- LiCuBi2S6 [R3], +2.4% biaxial strain in the (0001) plane: MACE-MPA-0 (machine-learned potential) strain energy 5.310 meV per atom, mean in-plane stress (negative in compression) 1.573 GPa
- rock-salt BaS [Fm3̄m, cubic]: vdW-DF-cx E_form -2.42 eV atom⁻¹ [experiment: formation enthalpy -111.2 kcal/mol, or -2.411 eV/atom (291 K)]
- ZrNbGe2S8 [Immm]: PBE near-Fermi-level density of states (DOS, window half-width ≈ 0.4 eV) 0.256 states/eV per atom
- ilmenite-type LiNbO3 [R-3]: vdW-DF-cx calculated electronic band gap 3.84 eV [experiment: LiNbO3 (R3c): band gap 4.09 eV (UV absorption edge)]
- anatase (TiO₂), biaxial ε∥ = -2%, (110) plane: PET-OMat-S (machine-learned potential) lowest optical phonon frequency at Γ (imaginary shown as negative) 100.3 1/cm
- Nb₂S₂SeTe [P3m1, trigonal], at the lattice parameters of Mo₂S₂SeTe: PBE+D3(BJ) near-Fermi-level density of states (DOS, window half-width ≈ 0.2 eV) 1.096 states/eV per atom
- silver aluminum molybdenum oxide AgAlMo₂O₈ [P2, monoclinic]: SCAN (remark: doubtful: it includes the strain energy of another functional's geometry) E_form -2.11 eV atom⁻¹
- nickel gold cadmium germanide Ni₂Au₂CdGe [P6̄m2, hexagonal]: PET-OMat-S (machine-learned potential) V/N 15.5 Å^3/atom
- Cs₂ClBr [C2/m, monoclinic]: PET-OMat-S (machine-learned potential) V/N 47.4 Å^3/atom
- lanthanum aluminum scandium oxide LaAl₂ScO₆ [P3m1, trigonal]: PBE hole effective mass mh* harmonically averaged over directions 1.348 mₑ
- 2H-InSe [P6₃/mmc, hexagonal], pressure: 2 GPa: HSE06@PBE calculated electronic band gap 1.13 eV [experiment: InSe (P63/mmc) at ambient pressure: band gap 1.28 eV]
- copper manganese oxide Cu₆MnO₄ [P4₂/nmc, tetragonal]: PBE+U lattice constant a 7.243 Å, lattice parameter c 5.299 Å
- HfZr3Si4S4 [I4mm]: r2SCAN E_form -1.34 eV atom⁻¹
- Sn₂Ge₃SSe₄ [Cm, monoclinic]: PBEsol V/N 23.3 Å^3/atom
- cesium mercury fluoride Cs₂HgF₄ [I4/mmm, tetragonal], pressure: 2 GPa: GLLB-SC calculated minimum direct band gap 5.559 eV
- zinc cobalt carbide ZnCo₃C [Pm3̄m, cubic], at the lattice parameters of MgCo₃C: PBEsol magnetic moment 0.21 μB per atom
- vanadium selenide VSe₂, nanosheet, -1% in-plane biaxial strain: SevenNet-0 (machine-learned potential) strain energy 1.245 meV per atom, avg. in-plane σ2D (tension > 0) -0.665 N/m
- lithium beryllium phosphide LiBeP [P4/nmm, tetragonal]: PBE bulk modulus B 63 GPa
- NbAsI [Cm, monoclinic]: PET-OMat-S (machine-learned potential) GH 16.29 GPa, polycrystalline Young's modulus (Hill) 40.71 GPa
- Sn2CdSeTe2 [P3m1]: PBEsol V/N 28.1 Å^3/atom
- Ta₂CN [Imm2, orthorhombic], Imm2 ordering, 62% unlike pairs: PBEsol near-Fermi-level density of states (DOS, window half-width ≈ 0.4 eV) 0.500 states/eV per atom
- In3AlAs4 [Pmm2]: PBEsol lattice constant a 4.233 Å, b 8.470 Å, lattice parameter c 5.967 Å, density 5.209 g/cm3, mean nearest-neighbour (NN) spacing 2.546 Å
- hafnium zirconium titanium oxide HfZr₂TiO₈ [I4̄, tetragonal], biaxial ε∥ = +1%, (110) plane: RPBE calculated minimum direct band gap 3.444 eV
- hafnium niobium titanium silicide HfNbTi₂Si₄ [Pmmm, orthorhombic]: PET-OMAD-S (machine-learned potential) E_form -0.53 eV atom⁻¹
- Co₃NiSiPb [P3m1, trigonal], uniaxially strained by -1% along [0001]: PBE near-Fermi-level density of states (DOS, window half-width ≈ 0.2 eV) 1.191 states/eV per atom, degree of spin polarisation around EF -45.96 %, largest atomic spin magnetic moment 0.888 Bohr magnetons
- Cd₇SSe₂Te₄ [Cm, monoclinic]: SevenNet-0 (machine-learned potential) GH 10.15 GPa, polycrystalline Young's modulus (Hill) 27.84 GPa, Poisson's ratio (Hill) 0.371, polycrystalline longitudinal sound velocity 3.043 km/s, transverse elastic wave velocity in the polycrystal 1.376 km/s, Debye characteristic temperature from elastic data 144.2 K
- ZnSnGe₂O₇ [C2, monoclinic]: r2SCAN calculated minimum direct band gap 2.951 eV
- La-Ir compound LaIr₃ [R3̄m, rhombohedral]: r²SCAN+rVV10 (remark: doubtful: the average over energy may be far from the value at the Fermi level itself, and can even change the other way) near-Fermi-level density of states (DOS, window half-width ≈ 0.4 eV) 0.801 states/eV per atom
- monoclinic HfO2 [P21/c]: HSE06@PBE calculated electronic band gap 5.91 eV [experiment: band gap 5.7 eV (monoclinic)]
- Ge₂SSe, nanosheet, +4.8% in-plane biaxial strain: revPBE (remark: doubtful: it relaxed to a cell whose proportions differ from the given one's by over 8%) strain energy 17.79 meV per atom, avg. in-plane σ2D (tension > 0) 1.218 N/m
- hafnium niobium oxide HfNbO₄ [P4̄m2, tetragonal], at the lattice parameters of HfTiO₄: LDA near-Fermi-level density of states (DOS, window half-width ≈ 0.2 eV) 0.677 states/eV per atom
- indium gallium selenide In₃GaSe₄ [Cmmm, orthorhombic]: r2SCAN lattice constant a 8.215 Å, b 11.64 Å, lattice parameter c 4.086 Å, density 6.205 g/cm3, mean nearest-neighbour (NN) spacing 2.874 Å, shortest Ga–neighbor distance in the first coordination shell 2.950 Å